| crystal | space group | case | method | remark | result | measured |
|---|---|---|---|---|---|---|
| orthorhombic vanadium ferrite (Fe2VO4) | Imma | - | r²SCAN+U | - | bulk modulus K 188 GPa | - |
| Co5Al2Te3 | P-3m1 | - | r²SCAN+rVV10 | - | density ρ 5.81 g/cm^3; decomposition energy (negative if stable) 137 meV/atom; energy of cohesion 4.16 eV atom⁻¹; density of states at the Fermi energy 0.47 per eV per atom | - |
| cubic Rb2PtHg | Fm-3m | - | r2SCAN | - | net magnetization 0.00 μB/atom | - |
| Ta3Te | P4/nmm | - | r2SCAN | - | mean atomic volume 21.2 Å³/atom | - |
| trigonal Ta2VMnFe2Sb3 | P3m1 | - | r2SCAN | - | formation energy per atom -0.14 eV atom⁻¹ | - |
| MgZr2O5 | C2/m | - | HSE06 | - | computed minimum direct energy gap 5.34 eV | - |
| hexagonal Ti2Fe3P | P6_3/mmc | - | r2SCAN | - | highest magnetic moment on any atom 2.26 Bohr magnetons; magnetisation μ_0M 0.70 T; magnitude of the spin polarisation of the Fermi-level density of states 6 % | - |
| CuFeO2 | Pca21 | - | r²SCAN+U | - | computed minimum direct energy gap 0.80 eV | - |
| Li4HgS3 | C2/m | - | HSEsol | - | mean atomic volume 19.4 Å³/atom | - |
| tetragonal Nd2TiVO6 | I4/m | - | r2SCAN | - | formation energy per atom -3.35 eV atom⁻¹ | - |
| hexagonal Zn3BN3 | P6_3/m | - | r2SCAN | - | density ρ 4.94 g/cm^3; decomposition energy (negative if stable) 48 meV/atom; energy of cohesion 3.93 eV atom⁻¹ | - |
| rhombohedral silver bismuth selenide | - | - | AFQMC on cohesion (with the RPA's size correction) | - | E_coh (AFQMC) 2.98 eV atom⁻¹; relative correlation contribution to the cohesive energy 71 % | - |
| monoclinic La2PtO5 | P2_1/c | - | r²SCAN+rVV10 | - | formation energy per atom -2.67 eV atom⁻¹ | - |
| monoclinic K2Cu3O4 | C2/m | - | r²SCAN+U | - | highest magnetic moment on any atom 0.61 Bohr magnetons; magnetisation μ_0M 0.00 T; ferromagnetic stabilization energy relative to the lowest competing magnetic order -14 meV per magnetic atom | - |
| rhombohedral Pd6Te | R-3m | - | r2SCAN | - | net magnetization 0.00 μB/atom | - |
| cubic NaBaMnRuO6 | F-43m | - | HSE06 | - | computed minimum direct energy gap 1.12 eV | - |
| hexagonal Ni3AlSn | P6_3/mmc | - | r2SCAN | - | net magnetization 0.00 μB/atom | - |
| tetragonal Zr3Al2 | P4_2/mnm | - | r2SCAN | - | formation energy per atom -0.44 eV atom⁻¹ | formation enthalpy -245 kJ/mol (tetragonal Al2Zr3 type (tP20), 298 K, solution calorimetry in liquid Al) |
| hexagonal FeCo3Ni3B3 | P6_3mc | (10-11) face | r2SCAN | - | γ_surf 2.57 J/m² | - |
| orthorhombic MnAlB3O7 | Cmme | double counting: following, bands: pbesol, kelvin: 600 | PBEsol+DMFT at 600 K, paramagnetic | - | E_g (DMFT, paramagnetic) 6.4 eV; largest PM-state long-lived site magnetic moment along one axis calculated with DMFT 4.92 Bohr magnetons; highest DMFT-calculated instantaneous local moment along the quantization axis 4.93 Bohr magnetons | - |
| rhombohedral Sc4B | R-3m | - | r2SCAN | - | mean atomic volume 20.2 Å³/atom | - |
| trigonal Al2IrO6 | P-31m | - | HSE06 | - | computed minimum direct energy gap 0.80 eV | - |
| trigonal Hg3Cd4Te6I2 | P3m1 | (11-20) face | r²SCAN+rVV10 | - | γ_surf 0.26 J/m² | - |
| ThTi6N2 | P21212 | - | r2SCAN | the magnetic order is undecided | highest magnetic moment on any atom 0.39 Bohr magnetons; magnetisation μ_0M 0.00 T; magnitude of the spin polarisation of the Fermi-level density of states 0.00 %; ferromagnetic stabilization energy relative to the lowest competing magnetic order -2 meV per magnetic atom | - |
| monoclinic MgPdBi2 | Pm | - | r²SCAN+rVV10 | - | density ρ 9.00 g/cm^3; decomposition energy (negative if stable) 47 meV/atom; energy of cohesion 3.16 eV atom⁻¹; density of states at the Fermi energy 0.41 per eV per atom | - |
| monoclinic Bi2Mn4O9 | C2/c | - | HSE06 | - | highest magnetic moment on any atom 3.34 Bohr magnetons; magnetisation μ_0M 0.00 T; ferromagnetic stabilization energy relative to the lowest competing magnetic order -45 meV per magnetic atom | - |
| Sr2CoPdO4 | Pmn21 | - | r²SCAN+U | - | formation energy per atom -2.05 eV atom⁻¹ | - |
| trigonal SrMn3S4 | P3_121 | - | r2SCAN | - | formation energy per atom -1.40 eV atom⁻¹ | - |
| Fe3O4 | Ama2 | - | r²SCAN+U | - | magnetisation μ_0M 0.00 T; ferromagnetic stabilization energy relative to the lowest competing magnetic order -172 meV per magnetic atom | Fe3O4 (magnetite, Fd-3m): saturation magnetisation 0.6 T (saturation) |
| tetragonal TaFePt2 | I4/mmm | - | r2SCAN | - | mean atomic volume 14.9 Å³/atom | - |
| Ta3BC2 | Pmmn | - | r2SCAN | - | mean atomic volume 11.2 Å³/atom | - |
| Cs2SrTe2 | Ibam | - | r2SCAN | - | G 4 GPa; Young's modulus of elasticity 10 GPa | - |